Calculated properties

Crystal & Symmetry & System & Method & Remark & Result & experimental value \\
\hline
tetragonal Ag$_2$FeCuP$_2$O$_8$ & No. 81 & - & AM05 & - & magnetic moment 0.4 μB per atom & - \\
triclinic La$_4$Ni$_3$PtO$_{10}$ & No. 2 & -3% biaxial strain in the (001) plane, other dimensions held & r²SCAN & - & magnetic moment 0.2 μB per atom & - \\
Pt5Cu & P-62m & - & DFT-LDA & doubtful: it includes the strain energy of another functional's geometry & formation energy 0.0 eV per atom & - \\
monoclinic Au$_4$AgPd & No. 12 & - & r²SCAN & - & density of states within about 0.2 eV of the Fermi level 0.301 states/eV per atom & - \\
monoclinic Na$_2$LiCa$_6$N$_3$S$_3$ & No. 12 & - & GGA-PBEsol & - & formation energy -1.2 eV per atom & - \\
hexagonal Ta$_2$Nb$_2$TiN$_5$ & No. 187 & - & GGA-PBEsol & - & formation energy -1.4 eV per atom & - \\
CrVMoN3 & P3m1 & - & GGA-PBEsol & doubtful & elastic constant C13 232.6 GPa; elastic constant C33 450.1 GPa; elastic constant C44 154.6 GPa; largest spin moment on one atom 1.768 μB; Poisson's ratio (Hill average) 0.303; longitudinal speed of sound in a polycrystal 8.216 km/s & - \\
rhombohedral In$_3$GaAl$_3$P$_7$ & No. 160 & - & r2SCAN-L & - & theoretical band gap 1.4 eV & - \\
orthorhombic CaMn$_2$O$_5$ & No. 59 & +2% uniaxial strain along [001] & M06-SX & - & magnetic moment 0.0 μB per atom & - \\
tetragonal Ti$_4$FeCo$_3$ & No. 123 & - & r²SCAN & - & density of states within about 0.4 eV of the Fermi level 0.581 states/eV per atom; spin polarisation near the Fermi level 61.36 %; largest spin moment on one atom 1.300 μB & - \\
Ta5C3P2 & R-3m & - & WC & - & density of states within about 0.2 eV of the Fermi level 0.275 states/eV per atom & - \\
orthorhombic Cu$_2$FeSnS$_4$ & No. 42 & - & HSE & - & magnetic moment 0.0 μB per atom & - \\
Co6Al5Si & Cmmm & - & HSE & doubtful & formation energy -0.5 eV per atom & - \\
hexagonal Zr$_3$TaSb$_2$As$_2$ & No. 187 & - & r²SCAN & - & formation energy -0.9 eV per atom & - \\
skippenite (Bi2Se2Te) & R-3m & +4.5% biaxial strain in the (11-20) plane & DD-r2SCANH & - & theoretical band gap 1.2 eV & unstrained Bi2Se2Te (alloy, R-3m): band gap 0.25 eV (ARPES at 10-80 K) \\
dolomite-type MgCdC2O6 & R-3 & -4.5% uniaxial strain along [11-20], other dimensions held & TASK & - & theoretical band gap 5.5 eV & - \\
monoclinic Mg$_2$CuAu$_3$Zn$_{10}$ & No. 8 & - & GGA-PBEsol & - & volume 15 Å³ per atom & - \\
β-Si$_3$N$_4$ & - & - & GGA-PBEsol & - & static dielectric constant 8 & static permittivity 7.9 (β, ceramic, 298 K) \\
monoclinic AmCl$_2$ & No. 14 & - & EV93 & doubtful & hole mass (harmonic mean over directions) 4.024 m_e & - \\
monoclinic NbMoWSSe$_5$ & No. 8 & +2.4% biaxial strain in the (001) plane & r2SCAN+D3(BJ) & - & longest distance from Se to its first shell of neighbours 2.615 Å; strain normal to the (001) plane -1.037 % & - \\
CsCl-type MnPd & - & -2.4% biaxial strain in the (001) plane & HSE & not the ground state & volume 16 Å³ per atom & unstrained MnPd (Pm-3m): volume 15.63 Å³/atom (diffraction) \\
Co2Al3 & I4/mmm & - & GGA-PBEsol & - & elastic constant C13 125.1 GPa; elastic constant C33 201.7 GPa; elastic constant C44 130.7 GPa; largest spin moment on one atom 0.547 μB; magnetocrystalline anisotropy (positive for an easy axis) 0.009 meV/atom; magnetocrystalline anisotropy per volume (positive for an easy axis) 0.115 MJ/m³ & - \\
hexagonal Hf$_4$B$_2$GeZn & No. 187 & on the lattice of Hf4C2GeZn & r2SCAN+SOC & - & density of states within about 0.2 eV of the Fermi level 0.504 states/eV per atom & - \\
monoclinic TaNb$_2$Mo$_8$ & No. 12 & -1% biaxial strain in the (001) plane & r²SCAN & - & volume 16 Å³ per atom & - \\